Calculated properties

[AM05] γ-CsPbI3 (space group #62): formation energy = -1.00 eV per atom [experiment: formation enthalpy -538.9 kJ/mol (solution calorimetry in DMSO)]
[PBE0] K3NaSn3Se8 (space group P4/nbm): calculated band gap = 3.13 eV [experiment: K3NaSn3Se8 (tetragonal): band gap 2.2 eV]